| Formula | Symmetry | System | Method | Remark | Result | lab value |
|---|---|---|---|---|---|---|
| N2 O1 | Pnma, no. 62 | under 4 GPa pressure | LDA | doubtful | mean electron effective mass 3.95 electron masses | - |
| Ag1 Cu2 Sn4 | R-3m, no. 166 | - | r2SCAN+SOC | - | volume 21.3 Å³ per atom | - |
| C6H9N3S2 | P21, no. 4 | under 0.5 GPa pressure | PET-MAD-S 1.6+D3(BJ) (machine-learned potential) | - | volume 11.0 Å³ per atom | - |
| tetragonal CaTiO3 | I4/mcm | -0.75% uniaxial strain along [110] | PBEsol | - | calculated band gap 2.37 eV | unstrained CaTiO3 (orthorhombic perovskite, Pnma): band gap 3.62 eV (powder, 300 K, UV-vis diffuse reflectance) |